Computed values

DFT (r2SCAN) gives YInSe2 (11-20) (R3m) (film thickness 4.0 Å) an ionization energy of 5.49 eV. DFT (r2SCAN) gives a two-dimensional crystal of Mg2SeI2 (P-3m1) (1-layer-thick film) an electron affinity of 3.20 eV. vdW-DF-cx predicts that Pt2AuCu (P63/mmc) (remark: doubtful: it includes the strain energy of another functional's geometry) has a formation energy of -0.04 eV/atom. HISS gives HgZn3S3Se (11-20) (R3m) (film thickness 9.8 Å) a computed smallest direct gap of 2.886 eV. r²SCAN+rVV10 predicts that ZrTiTe4 (P2/m) has a lattice constant a of 6.643 Å, a lattice constant b of 3.891 Å and a lattice constant c of 6.750 Å. When ZrTiTe4 (P2/m) is measured, c = 6.55 Å (X-ray diffraction, on the paper's own axes). DFT (PBEsol) predicts that Ti2TaNbC4 (P4mm) has a density of states within about 0.4 eV of the Fermi level of 0.283 states/eV per atom. hybrid DFT (HSE06) gives Bi_Sn in Nb4SnC2P (P-6m2) (1-in-4 replacement) (remark: doubtful: it includes the strain energy of another functional's geometry) a substitution energy of 0.85 eV. HISS predicts that Ba2NiO4 (001) (I4/mmm) (film thickness 12.9 Å) (remark: doubtful: it includes the strain energy of another functional's geometry) has a surface energy of 0.32 J/m2. DFT (PBEsol) predicts that neutral Va_As (site 1 of 7) in In4Ga2AlAs7 (Cm) (42-atom cell, chemical potentials of the pure elements) has a formation energy of 2.24 eV. optB88-vdW predicts that neutral Va_Se (site 3 of 7) in Sn2Pt3S3Se7 (P3m1) (45-atom cell, chemical potentials of the pure elements) (remark: doubtful: it includes the strain energy of another functional's geometry) has a formation energy of 0.82 eV. DFT (PBEsol) gives neutral Va_O (site 5 of 5) in a sheet of B2S2O9 (52-atom supercell) (remark: doubtful) an ionization energy of 8.67 eV. hybrid DFT (HSE06) gives Pt substituting for Si in Nb5Si3 (P63/mcm) (8.33% Pt) a density of states within about 0.4 eV of the Fermi level of 0.469 states/eV per atom. DFT (r2SCAN) predicts that neutral Va_Se (3-fold site) in Mo6SnSe8 (R-3) (30-atom cell, chemical potentials of the pure elements) has a formation energy of 2.61 eV. r²SCAN+rVV10 gives Bi_Sn in Mg2SnSiP4 (I-4) (1-in-8 replacement) a computed widest gap near the Fermi level of 0.759 eV and a computed gap between filled and empty levels of 0.158 eV. DFT (r2SCAN) gives neutral Va_Nb (8-fold site) in Ti4Nb3Pd (Pmmm) (32-atom supercell) a mean outward shift of the defect site's first shell of neighbours of -0.140 Å and a largest shift of a host atom of 0.256 Å. r²SCAN+D3(BJ)-ATM gives neutral Va_Si (site 3 of 4) in Sn3Si4C3 (P1) (30-atom cell, chemical potentials of the pure elements) (remark: doubtful: a label or description may not fit the structure that was computed) a formation energy of 0.05 eV. LC-ωPBE gives F_O (4-fold site) in KVS2O8 (R-3) (1-in-32 replacement) a computed gap between filled and empty levels of 2.894 eV, a net spin moment of the cell of 9 μB and a largest spin moment on one atom of 1.938 μB. HLE16 gives Bi_Te in WMoS3Te (R3m) (1-in-4 replacement) (remark: doubtful: the moment doesn't fit the electron count, so bands are partly filled on this k-mesh) a computed gap between filled and empty levels of 0.000 eV. hybrid DFT (HSE06) gives TiPd7 (I4/mmm) a computed band gap of 0.00 eV. DFT (r2SCAN) gives a neutral Ni vacancy in Ti2RhNiSb2 (R3m) (24-atom cell) a density of states within about 0.4 eV of the Fermi level of 0.457 states/eV per atom. EV93 predicts that LaPdGeN (100) (P4/nmm) (film thickness 3.9 Å) has an ionization energy of 2.50 eV. DFT (LDA) gives Ga_Si in Cu2ZnSiSe2Te2 (Fmm2) (1-in-4 replacement) a computed gap between filled and empty levels of 0.000 eV. MGGAC predicts that VWRu (P4/nmm) has a density of states within about 0.2 eV of the Fermi level of 0.604 states/eV per atom. DFT (r2SCAN) gives neutral Va_Pb (site 1 of 3) in Pb5S4Te (Immm) (30-atom cell, chemical potentials of the pure elements) a formation energy of 2.14 eV.